With PET-OMAD-S+D3(BJ) (machine-learned potential), we obtain for CdZnS2 (P3m1) (+2% biaxial strain in the (0001) plane) a cell volume per atom of 21.8 A^3/atom.
With r2SCAN meta-GGA, we obtain for ordered Cs0.5Rb0.5LaO2 (P-6m2, no. 187) a cell volume per atom of 20.4 A^3/atom.
Calculations on Zn5Ir6Al (Immm) (-1% uniaxial strain along [100]) with DFT (PBEsol) yield a cell volume per atom of 13.3 A^3/atom.
With PET-OMat-S (machine-learned potential), we obtain for Hf2Ir2Co2InGa (P-4m2) (P-4m2 order with 67% unlike pairs) a cell volume per atom of 15.7 A^3/atom.
Calculations on Ni7PtSn8 (P-3m1) (-2.25% uniaxial strain along [1-100]) with r2SCAN meta-GGA yield a cell volume per atom of 17.3 A^3/atom.
With HSE06 hybrid DFT, we obtain for ErZrCo2 (Fm-3m, no. 225) (ε_biax = +3% in the (110) plane) a cell volume per atom of 18.9 A^3/atom.
Calculations on Pb3LaSe4 (Cmmm, no. 65) with r2SCAN meta-GGA yield a cell volume per atom of 29.9 A^3/atom.
Calculations on SrPdP (P63/mmc, no. 194) with DFT (PBEsol) yield a cell volume per atom of 21.5 A^3/atom.
Calculations on Zr3ZnIn2 (P4/mmm, no. 123) with SG4 yield a cell volume per atom of 20.1 A^3/atom.
Calculations on CsAuS (Cmcm, no. 63) with DFT (PBEsol) yield a cell volume per atom of 32.6 A^3/atom.
Calculations on Sc2ZrNiCu2Al3 (Amm2, no. 38) (ε_biax = +0.75% in the (100) plane) with r2SCAN+rVV10 yield a cell volume per atom of 16.2 A^3/atom.
Calculations on FeV2TeS5 (Cm, no. 8) with vdW-DF yield a cell volume per atom of 21.1 A^3/atom.
Calculations on WPd2Pt (I4/mmm, no. 139) (ε_biax = +3% in the (001) plane) with EAM (force field) yield a cell volume per atom of 15.9 A^3/atom.
With PET-MAD-S 1.6 (machine-learned potential), we obtain for Y10CdAg (I4/mmm, no. 139) a cell volume per atom of 30.6 A^3/atom.
With DFT (PBEsol), we obtain for Ga3Al2N4Sb (Cm, no. 8) (ε_biax = +3% in the (001) plane) a cell volume per atom of 13.6 A^3/atom.
With rigid-ion Morse (force field), we obtain for CaTiGe2O7 (C2, no. 5) a cell volume per atom of 12.7 A^3/atom.
Calculations on Nb2Ru5Ni (Pmmm, no. 47) with DFT (PBEsol) yield a cell volume per atom of 13.9 A^3/atom.
With HSE06 hybrid DFT, we obtain for Ir2PtAl3 (P4/mmm) a cell volume per atom of 13.8 A^3/atom.
Calculations on ordered Sb3Te0.5Se1.5 (Pm, no. 6) (ε_biax = +1.2% in the (100) plane) with r2SCAN meta-GGA yield a cell volume per atom of 30.1 A^3/atom.
Calculations on CdZn6Se7 (R3m, no. 160) with r2SCAN+D3(BJ) yield a cell volume per atom of 23.2 A^3/atom.
With GFN1-xTB (tight binding), we obtain for Ga2Al5P7 (R3m, no. 160) (+2% [11-20] uniaxial strain) a cell volume per atom of 21.9 A^3/atom.
With DFT (PBEsol), we obtain for GaAl2P3 (Cc, no. 9) (-1% [100] uniaxial strain) a cell volume per atom of 20.3 A^3/atom.
With MACE-MPA-0 (machine-learned potential), we obtain for Sr2TaZrO6 (R-3, no. 148) a cell volume per atom of 13.9 A^3/atom.
With HSE06 hybrid DFT, we obtain for In3N2As (I-4m2) a cell volume per atom of 19.1 A^3/atom.
Calculations on Ag6ZnGa (P-6m2, no. 187) (at a pressure of 6 GPa) with CHGNet 0.3.0 (machine-learned potential) yield a cell volume per atom of 16.4 A^3/atom.
With PET-MAD-S 1.6+D3(BJ) (machine-learned potential), we obtain for Rn (P63/mmc) a cell volume per atom of 66.4 A^3/atom.
Calculations on ordered Mg0.25Hg0.75S0.625Se0.375 (P3m1, no. 156) (ε_biax = +1.2% in the (11-20) plane) with DFT (PBEsol) yield a cell volume per atom of 26.3 A^3/atom.
With PBEsol+D3, we obtain for K2CdGeSe4 (I-4, no. 82) (remark: doubtful: it relaxed to a cell whose proportions differ from the given one's by over 8%) a cell volume per atom of 29.0 A^3/atom.
Calculations on PtS2 (R-3m, no. 166) (at a pressure of 6 GPa) with r2SCAN+D3(BJ) yield a cell volume per atom of 19.6 A^3/atom. In experiments on PtS2 (P-3m1) at ambient pressure, the volume is 18.26 Å³/atom (diffraction).
With DFT (PBEsol), we obtain for K2NaSmCl6 (Fm-3m, no. 225) a cell volume per atom of 30.0 A^3/atom.
With r2SCAN+D3(BJ), we obtain for MgSiO3 post-perovskite (Cmcm) a cell volume per atom of 8.0 A^3/atom. Measurements on MgSiO3 (Pbca) find a volume of 10.39 Å³/atom (diffraction).
Calculations on Y2Fe8SiGe (Immm) with DFT (PBEsol) yield a cell volume per atom of 13.7 A^3/atom.